Calculated properties

Pb$_{4}$C$_{3}$Ge (space group P$\bar{4}$m2, #115), (001) in-plane biaxial strain of -1% by SevenNet-0 (machine-learned potential) (remark: doubtful: it relaxed to a cell whose proportions differ from the given one's by over 8%) → mean atomic volume 22.3 A^3/atom
ordered Mg$_{0.25}$Zn$_{0.75}$O (space group P3m1, #156), (0001) in-plane biaxial strain of -2.4% by rigid-ion Morse (force field) → mean atomic volume 11.5 A^3/atom
ordered Ge$_{0.25}$Si$_{0.75}$C (space group P3m1, #156), (0001) in-plane biaxial strain of -1% by LDA → mean atomic volume 10.4 A^3/atom
LiBi$_{2}$NbO$_{6}$ (space group Pm, #6), (010) in-plane biaxial strain of +3% by PBEsol → mean atomic volume 16.6 A^3/atom
ZnFeO$_{2}$ (space group P4/mmm, #123) by PBEsol → mean atomic volume 9.7 A^3/atom
Ca2BiTaO6 (space group I4/m), at 8 GPa by MACE-MPA-0 (machine-learned potential) → mean atomic volume 13.7 A^3/atom
wurtzite gallium nitride (space group P6$_{3}$mc, #186), at 3 GPa by PBE → mean atomic volume 11.6 A^3/atom [experiment: GaN (P63mc) at ambient pressure: volume = 11.52 Å³/atom (diffraction)]
LaZn (space group Pm-3m) by LDA → mean atomic volume 24.8 A^3/atom [experiment: volume = 26.37 Å³/atom (diffraction)]
rutile-type ZrO2 (space group P42/mnm), +1.2% biaxial strain in the (001) plane by PBE → mean atomic volume 13.3 A^3/atom [experiment: unstrained ZrO2 (P21/c): volume = 11.74 Å³/atom (diffraction)]
Ta2WCN2 (space group Amm2), +1.5% uniaxial strain along [010] by r2SCAN+rVV10 → mean atomic volume 11.4 A^3/atom
Nb2Cr2CN (space group P4mm), -1.5% uniaxial strain along [100] by r2SCAN → mean atomic volume 11.2 A^3/atom
MoC$_{2}$ (space group P6$_{2}$22, #180) by LDA → mean atomic volume 8.4 A^3/atom
Co$_{4}$HfZrSi$_{4}$ (space group C2/m, #12) by MACE-MPA-0 (machine-learned potential) → mean atomic volume 13.5 A^3/atom
CsAu$_{3}$Se$_{2}$ (space group P$\bar{3}$m1, #164) by PBEsol → mean atomic volume 29.6 A^3/atom [experiment: volume = 29.64 Å³/atom (diffraction)]
Co$_2$RuTiSi$_8$ (space group No. 10), at a pressure of 4 GPa by PET-OMat-S (machine-learned potential) → mean atomic volume 13.9 A^3/atom
ordered WS$_{0.5}$Se$_{1.5}$ (space group P$\bar{6}$m2, #187), P$\bar{6}$m2-ordered, unlike-pair fraction 20% by GFN1-xTB (tight binding) → mean atomic volume 18.3 A^3/atom
ordered PbSe$_{0.4}$Te$_{0.6}$ (space group C2/m, #12), (001) in-plane biaxial strain of -1% by PBEsol → mean atomic volume 31.0 A^3/atom
Sn$_{2}$Si$_{3}$CGe$_{4}$ (space group Imm2, #44), (001) in-plane biaxial strain of +2% by vdW-DF → mean atomic volume 24.3 A^3/atom
Sn3GeO4 (space group Cm) by rev-vdW-DF2 → mean atomic volume 17.3 A^3/atom
SrTiO$_{3}$ (STO) (space group P4mm, #99) by PBE → mean atomic volume 12.4 A^3/atom [experiment: SrTiO3 (Pm-3m): volume = 11.91 Å³/atom (diffraction)]
Ca$_{2}$NCl (calcium nitride chloride) (space group R$\bar{3}$m, #166), ε_[0001] = -1%, uniaxial by PET-OMAD-S (machine-learned potential) → mean atomic volume 18.3 A^3/atom
Y$_{2}$In$_{3}$N$_{5}$ (space group I4/mmm, #139) by PBEsol → mean atomic volume 13.3 A^3/atom
In2BAl2As5 (space group R3m) by PBEsol → mean atomic volume 23.0 A^3/atom
Fe$_{5}$Ni (space group C2/m, #12), ε_[010] = +2.4%, uniaxial by MEAM (force field) → mean atomic volume 11.7 A^3/atom